Calculated properties

* Os in P63/mmc: DFT (PBEsol) atomic volume 13.9 Å³/atom; vs expt.: volume = 13.98 Å³/atom (diffraction)
* GaScN2 in P-4m2: DFT (PBEsol) atomic volume 12.8 Å³/atom
* GeSi3 in Fmm2, +1% uniaxial strain along [100]: r2SCAN meta-GGA atomic volume 22.0 Å³/atom
* CrB-type vanadium monoboride: DFT (PBEsol) N(E) within ~0.2 eV of E_F 0.296 states/eV per atom, mean Fermi speed 4.003 10⁵ m/s, Drude plasma energy ħω_p averaged over directions 4.207 eV, (ρλ)_avg over directions 12.59 10⁻¹⁶ Ω m²